Q: What does DFT (r2SCAN) give for zinc titanium nitride (ZnTiN₂) in I4̄2d?
A: The shear modulus is 63 GPa and the Young's modulus is 169 GPa.

Q: What does DFT (r2SCAN) give for ordered Ga₁.₅Al₀.₅O₃ in Cm?
A: The calculated density is 5.42 g/cm³, the energy relative to the most stable decomposition products is 5 meV per atom and the E_coh is 5.30 eV atom⁻¹.

Q: What does DFT (r2SCAN) give for ScNb₃Tc₂Ru₂H in P4/mmm?
A: The enthalpy of formation is -0.5 eV atom⁻¹.

As measured, AlSb (F-43m) has a band gap of 1.6 eV.
Task: estimate the DD-RSH-CAM with spin-orbit coupling result for aluminum antimonide (AlSb) in P6₃mc.
Answer: calculated VBM–CBM gap 1.6 eV

Task: estimate the r²SCAN+rVV10 result for the (001) facet of intermetallic Sm₃Bi₇ in Immm.
Answer: WF 4.2 eV

Task: estimate the DFT (r2SCAN) result for the (111) facet of Ni₂Te₃O₈ in C2/c.
Answer: surface energy γ 0.5 J/m^2

Task: estimate the r²SCAN+rVV10 result for the (100) facet of vanadium tungsten oxide (V₂WO₈) in Cm.
Answer: surface energy γ 0.9 J/m^2

Task: estimate the Boltzmann equation in PET-MAD, on a structure that the potential relaxed and DFT didn't result for Lu₄HfGeSiO₁₂ in C2 (temperature: 300).
Answer: MLIP-BTE ⟨κ_lat⟩ at 300 K 11.26 W/mK, largest eigenvalue of the κl tensor at 300 K (MLIP + BTE) 12.77 W/mK, smallest eigenvalue of κ_lat (ML potential, phonon BTE, T = 300 K) 10.21 W/mK, lattice thermal conductivity anisotropy ratio κ_max/κ_min at 300 K (BTE, machine-learned potential) 1.25, directionally averaged lattice thermal conductivity κL of the isotopically pure crystal at 300 K from the phonon BTE with an ML potential 11.32 W/mK and average phonon broadening relative to mode frequency at 300 K from the BTE with a machine-learning force field 1.35 %

Task: estimate the hybrid DFT (HSE06) result for barium yttrium bismuth oxide (Ba₂YBiO₆) in C2/m.
Answer: calculated minimum direct energy gap 3.74 eV

Q: What does r²SCAN+rVV10 give for IrPSe in P2₁3?
A: The enthalpy of formation is -0.7 eV atom⁻¹.

Task: estimate the DFT (r2SCAN) result for potassium sodium lithium telluride (K₇Na₂LiTe) in P6̄m2.
Answer: total magnetic moment per atom 0.0 μB/atom

Task: estimate the DFT-PBEsol result for LaScPd₂SnTe in P4̄m2.
Answer: B0 89 GPa

Task: estimate the Boltzmann equation in r²SCAN result for GaCr(BO₃)₂ in R3̄ (temperature: 300, grain: 20) (remark: without scattering by spins).
Answer: average lattice thermal conductivity at 300 K from the Boltzmann transport equation with r2SCAN 23.27 W/mK, lowest principal lattice thermal conductivity at 300 K from the phonon Boltzmann equation with r2SCAN force constants 21.41 W/mK, ratio of maximum to minimum directional lattice thermal conductivity at 300 K from the Boltzmann transport equation with the r2SCAN functional 1.13 and isotropically averaged lattice contribution to the thermal conductivity for a crystallite size of 20 nm at 300 K (DFT, r2SCAN) 7.2 W/mK

Task: estimate the DFT (r2SCAN) result for the (011) facet of tantalum germanide (Ta₃Ge) in Pnma.
Answer: surface energy γ 2.5 J/m^2

Task: estimate the r²SCAN+rVV10 result for the (112̄2) facet of Ba₂PtIn₂BiAs₂ in P3m1 (remark: perhaps lowered by a distortion).
Answer: surface energy γ 0.8 J/m^2

Q: What does DFT (r2SCAN) give for the (101̄3) facet of protactinium cobalt germanide (PaCoGe) in P6₃mc (non-spin-polarized) (remark: may be polar)?
A: The surface energy γ is 1.7 J/m^2.

Q: What does DFT (r2SCAN) give for hafnium molybdenum carbide (HfMoC₂) in P4/mmm?
A: The shear modulus is 197 GPa and the Young's modulus is 483 GPa.

Task: estimate the G₀W₀@r²SCAN, with spin-orbit coupling where it matters, averaged at 300 K, over all directions result for PdSiSe₃ in C2/m.
Answer: G0W0 avg. electron mass m* 0.47 mₑ

Task: estimate the DFT (r2SCAN) result for LiCaTiTaO₆ in P4₂/n.
Answer: shear modulus 119 GPa and Young's modulus 287 GPa

Q: What does DFT (r2SCAN) give for the (011̄2) facet of lithium tantalum oxide (LiTaO₃) in R3̄c?
A: The surface energy γ is 1.3 J/m^2.

Q: What does r²SCAN+rVV10 give for vanadium sulfide (VS) in P6₃/mmc?
A: The shear modulus is 68 GPa and the Young's modulus is 167 GPa.

Q: What does DFT-PBEsol give for Li₃CaMg₂C₃P₃ in P3̄m1?
A: The total magnetic moment per atom is 0.0 μB/atom.

Q: What does r²SCAN+rVV10 give for the (111) surface of Ca4(O2)F6 in Cmmm?
A: The surface energy γ is 0.6 J/m^2.

Task: estimate the DFT (r2SCAN) result for terbium zirconium sulfide (Tb₃ZrS₆) in Pnnm.
Answer: volume per atom 21 Å³/atom

Q: What does hybrid DFT (HSE06) give for palladium uranium sulfide (PdU₂S₄) in Fdd2?
A: The calculated VBM–CBM gap is 1.0 eV.

Task: estimate the DFT (r2SCAN) result for the (100) facet of rhodium iridium oxide (RhIr₃O₈) in Cmmm.
Answer: WF 6.1 eV

Task: estimate the strained cells' stresses (r²SCAN+rVV10) result for SnGeS2 in P21/c (temperature: 600, bands: hse06, carriers: electrons, doping: 19).
Answer: longitudinal modulus used as AMSET input 62 GPa

Task: estimate the DFT (r2SCAN) result for the (104) facet of intermetallic Ta₃Tc in P4/nmm.
Answer: surface energy γ 2.9 J/m^2

Task: estimate the HSE06, of the electrons alone, at long wavelengths result for AgThNSe in P4/nmm.
Answer: birefringence δ 0.038 and refractive index n 2.858

Task: estimate the DFT (r2SCAN) result for thallium strontium lanthanum oxide (TlSr₂LaO₄) in P4/mmm.
Answer: volume per atom 18 Å³/atom

Q: What does Boltzmann equation in r²SCAN give for byströmite (MgSb₂O₆) (temperature: 300)?
A: The r2SCAN direction-averaged lattice thermal conductivity κL at 300 K is 29.4 W/mK, the lowest principal lattice thermal conductivity at 300 K from the phonon Boltzmann equation with r2SCAN force constants is 27.56 W/mK, the ratio of maximum to minimum directional lattice thermal conductivity at 300 K from the Boltzmann transport equation with the r2SCAN functional is 1.19, the average relative linewidth ⟨Γ/ω⟩ at 300 K from the r2SCAN phonon Boltzmann equation is 0.71 % and the Wigner coherence term as a fraction of the total lattice thermal conductivity at 300 K (r2SCAN, Boltzmann transport) is 1.03 %.

Task: estimate the hybrid DFT (HSE06) result for SnGe in P63mc.
Answer: total magnetic moment per atom 0.0 μB/atom